HSE06+D3 gives orthorhombic carbon dioxide (Pbcn, No. 60) an average volume per atom of 15.5 Å^3/atom. Experimentally, CO2 (Pa-3) has a volume of 14.82 Å³/atom (150 K, diffraction).
PET-OMat-S (machine-learned potential) gives monoclinic Y₂NiZnO₆ (C2/m, No. 12) an average volume per atom of 11.1 Å^3/atom.
r2SCAN predicts that K5PtAgO2 (P4/mmm) has an average volume per atom of 29.0 Å^3/atom.
r2SCAN gives monoclinic In₄TeS₃ (P2₁, No. 4) an average volume per atom of 27.5 Å^3/atom.
MACE-MPA-0 (machine-learned potential) predicts that triclinic CuFeBr₂I₂ (P1, No. 1) (ε_biax = +1% in the (001) plane) has an average volume per atom of 37.5 Å^3/atom.
mBEEF predicts that tetragonal NiGaSe₂ (P-4m2, No. 115) (pressurized to 6 GPa) has an average volume per atom of 19.5 Å^3/atom.
PET-OMat-S (machine-learned potential) predicts that trigonal CaLaPd₂As₂ (P-3m1, No. 164) has an average volume per atom of 22.3 Å^3/atom.
r2SCAN predicts that Sc3SiSe2 (C2/m) (C2/m order) has an average volume per atom of 20.6 Å^3/atom.